First-principles data

## EuGa4 in I4/mmm, no. 139
r2SCAN results
volume: 20.2 Å³/atom
expt.: volume = 20.94 Å³/atom (diffraction)

## TaPd5 in Cmmm, no. 65
r2SCAN results
volume: 15.2 Å³/atom